Computed values

PET-MAD-S 1.6 (machine-learned potential) predicts that TaVSi2 in R-3m has an elastic constant C44 of 121.5 GPa, a Voigt-Reuss-Hill Poisson ratio ν_VRH of 0.297, a polycrystalline longitudinal sound velocity of 5.656 km s⁻¹, a vt (polycrystal) of 3.036 km s⁻¹ and a ΘD (elastic) of 404.5 K.
N12 gives SrMnBi2 in I-4m2 (at 1.5 GPa) a highest spin magnetic moment among all atomic sites of 3.360 μB. As measured, SrMnBi2 (I4/mmm) has an ordered moment of 3.75 μB (for Mn, at 10 K, by neutron diffraction, on a single crystal).
rev-vdW-DF2 predicts that SnGe3Se2Te2 in R3m (-1.5% uniaxial strain along [1-100]) (remark: doubtful: the gap is so narrow that the bands may be inverted) has a direction-averaged hole mass mh (harmonic mean) of 0.186 m_0.
rMS-RPBEl gives InAl3As2Bi2 in P3m1 a ΔHf of -0.11 eV/atom.